| Crystal | Space group | System | experiment | Method | Remark | Result |
|---|---|---|---|---|---|---|
| cubic NaInSn | F-43m, No. 216 | - | - | DFT-r2SCAN | - | density 5.01 g/cm³; cohesive energy 2.49 eV/atom; states at Fermi level 0.04 per eV per atom |
| NiFeO(AsO4) | Pnma | - | - | a study of an altermagnet's splitting in HSE06 (with r2SCAN+U's k-mesh correction) | from a coarse k-mesh | mean altermagnetic splitting in HSE06 0.020 eV |
| tetragonal KCuZn₂S₃ | P4₂/mmc, No. 131 | - | - | DFT-HSE06 | - | calculated band gap 1.7 eV |
| Tl2Ag2HfSe4 | C222 | - | - | r2SCAN+rVV10 | - | volume 28 Å³ per atom |
| antifluorite Na₂Se | - | - | - | DFT-HSE06 | - | calculated least direct gap 3.00 eV |
| triclinic Ga₅Al₇O₁₈ | P1, No. 1 | - | - | G0W0 with the Wannier-Mott model (from r2SCAN) | - | energy of the lowest direct exciton by G0W0 and the Bethe-Salpeter equation 7.18 eV |
| orthorhombic Gd₂Rh₃Si₅ | Ibam, No. 72 | - | - | DFT-r2SCAN | - | density 7.70 g/cm³; energy above competing phases -18 meV/atom; cohesive energy 5.77 eV/atom; states at Fermi level 0.40 per eV per atom |
| trigonal CaMnNI | P-3m1, No. 164 | - | - | r2SCAN+rVV10 | - | net magnetic moment 0.0 μB per atom |
| monoclinic Ca₂Ni₅O₈ | C2/m, No. 12 | - | - | r2SCAN+U | - | largest atomic moment 1.69 μB; magnetisation 0.29 T; lead of parallel spins over the best other order -41 meV per magnetic atom |
| orthorhombic Sr₂Ni₂O₅ | Amm2, No. 38 | - | - | r2SCAN+U | - | calculated least direct gap 1.46 eV |
| triclinic Li₅N₂H₂(NH₂) | P1, No. 1 | - | - | DFT-PBE | - | volume 8 Å³ per atom |
| rhombohedral Sr₂LuTaO₆ | R-3, No. 148 | - | - | DFT-r2SCAN | - | volume 14 Å³ per atom |
| hexagonal NaPF₆ | P6₃/m, No. 176 | - | - | DFT-r2SCAN | - | bulk modulus 14 GPa |
| rhombohedral GaAlO₃ | R3c, No. 161 | - | - | DFT-PBE | - | density 5.13 g/cm³; energy above competing phases 21 meV/atom; cohesive energy 5.47 eV/atom |
| cubic YHfFe₄ | F-43m, No. 216 | - | - | DFT-PBE | - | volume 15 Å³ per atom |
| cubic antiperovskite Ca₃GeO | Pm-3m, No. 221 | - | - | DFT-PBE | - | density 3.26 g/cm³; energy above competing phases -12 meV/atom; cohesive energy 4.08 eV/atom; states at Fermi level 0.00 per eV per atom |
| tetragonal SmSbSe | P4/nmm, No. 129 | - | - | DFT-PBEsol | - | energy to lift an f electron into the empty bands, in the Hubbard-I limit 6.7 eV |
| tetragonal Rb2TeBr6 | I4/m | - | Rb2TeBr6 (Fm-3m): optical gap 2.07 eV (powder, UV-visible absorption edge) | DFT-HSE06 | - | calculated band gap 2.5 eV |
| rhombohedral Li₃AuC₄ | R32, No. 155 | - | - | DFT-r2SCAN | - | density 4.11 g/cm³; energy above competing phases 341 meV/atom; cohesive energy 4.68 eV/atom |
| rhombohedral GdBiTe₃ | R3m, No. 160 | - | - | DFT-r2SCAN | - | net magnetic moment 0.0 μB per atom |
| hexagonal NbO₂ | P6₃/mmc, No. 194 | - | - | DFT-r2SCAN | the magnetic order is undecided | net magnetic moment 0.0 μB per atom |
| monoclinic Na₄Lu₃FeO₈ | C2/m, No. 12 | double counting: following, kelvin: 600 | - | PBEsol+DMFT at 600 K | - | magnetic ions' share of the states at the poorer edge of the gap by DMFT, taken as 0 if there is no gap or a wide band sets it 36 % |
| tetragonal SrRe₂O₈ | I4/m, No. 87 | - | - | optB86b-vdW | - | net magnetic moment 0.0 μB per atom |
| orthorhombic Ag₂CdSnSe₄ | Pmn2₁, No. 31 | - | - | DFT-HSE06 | - | calculated least direct gap 0.80 eV |